First-principles data

formula, space group, case, theory, remark, result, observed
rhombohedral Cu2Ti3TeP6O24, R3, -, HSE06+D3(BJ), -, calculated band gap 2.12 eV, -
(010)-oriented monoclinic ordered Na0.5Li0.5S surface, C2/m, t_film = 11.4 Å, HSE06@PBE, -, electron affinity χ 3.23 eV, -
ε-InSe, P-6m2, "sheet, 3 layers", HSE06@PBE, -, electron affinity χ 4.44 eV, "InSe (layered, R3m): electron affinity 4.45 eV (few layers)"
monoclinic Hf2TiS6, C2/m, "free-standing 2D crystal, layer count 2", GLLB-SC, -, electron effective mass 0.62 m₀, -
(110)-oriented B2 YCu surface, -, t_film = 7.3 Å, r²SCAN, -, WF 3.21 eV, -
(010)-oriented monoclinic ordered AlAs0.25Sb0.75 surface, Cm, t_film = 8.6 Å, TPSS, doubtful: it includes the strain energy of another functional's geometry, γ_surf 0.54 J/m², -
monoclinic Bi4Te3SSe2, Pm, -, optB88-vdW, doubtful, hole eff. mass (directional harmonic avg.) 0.164 m₀, -
(100)-oriented tetragonal ordered AlP0.2As0.8 surface, I-4m2, t_film = 8.0 Å, HSE06, -, VBM depth below vacuum 5.90 eV, -
trigonal In3GaSe3S, P3m1, "Cd-on-Ga substitution, at a (0001) biaxial strain of -1.6% (ordered structure's axes), site fraction 1/4", PBE+D3(BJ), -, lattice parameter a 3.863 Å; unit cell dimension c 16.29 Å; mean distance between the dopant and its 4 nearest neighbours 2.647 Å; volume change per atom -1.179 %, -
211 MAX phase V2AlC, -, "Cl-on-C substitution, Cl doping level: 25%", PBEsol, -, density of states N(E) averaged over approximately E_F ± 0.4 eV 0.661 states/eV per atom, -
tetragonal HfTa2C3, I4/mmm, "Mo-on-Hf substitution, on 1 of 5 sublattice sites", PBEsol, -, density of states N(E) averaged over approximately E_F ± 0.4 eV 0.306 states/eV per atom, -
TiSnSe4, P2/m, "sheet, 2 layers", PBE+D3(BJ), -, density of states N(E) averaged over approximately E_F ± 0.2 eV 0.227 states/eV per atom, -
full-Heusler LiPd2Ge, -, "neutral Ge-on-Pd antisite defect, 32-atom simulation cell", optB88-vdW, -, density of states N(E) averaged over approximately E_F ± 0.4 eV 0.389 states/eV per atom, -
(110)-oriented tetragonal TaO2 surface, I4_1/amd, t_film = 4.3 Å, PBEsol, -, WF 3.36 eV, -
CdZn4STe4, Imm2, -, HSE06@PBE, -, calculated band gap 1.70 eV, -
Au3Cd2, C2/m, "(001) surface, 4.7 Å film", PBEsol, "doubtful: the k-mesh, or the interpolation on it, may be too coarse", density of states N(E) averaged over approximately E_F ± 0.2 eV 0.264 states/eV per atom, -
cubic BaPtP, P2_13, "neutral P monovacancy, 24-atom cell, chemical potentials of the pure elements", PET-OMAD-S (machine-learned potential), -, E_form 2.75 eV, -
rhombohedral Mo3CP2, R32, "S-on-C substitution, on 1 of 4 sublattice sites", PBE, -, density of states N(E) averaged over approximately E_F ± 0.4 eV 0.438 states/eV per atom, -
trigonal GaAs, P3m1, "Fe-on-Ga substitution, on 1 of 18 sublattice sites", PBEsol, -, lattice parameter a 4.003 Å; unit cell dimension c 6.594 Å; mean distance between the dopant and its 4 nearest neighbours 2.372 Å; volume change per atom -0.541 %, -
SiO2, -, "slab model of the (001) surface, thickness ~9 Å, Se replacing the outermost O atoms", PBEsol, -, electron affinity χ 4.01 eV, -
TaNbTe2Se2, -, free-standing 2D crystal, PBEsol, -, WF 5.29 eV, -
Y2BiSb3O8Br2, I4mm, -, r²SCAN, -, calculated band gap 1.18 eV, -
β-Si3N4, -, "neutral Si monovacancy, supercell size: 28 atoms, chemical potential limit: Si-rich", LDA, -, E_form 12.47 eV, -
Sc3B5As8, Pm, "C substituting for As (site 8 of 8), 1 in 16", PBE+rVV10L, doubtful: it includes the strain energy of another functional's geometry, ΔE_sub 1.87 eV, -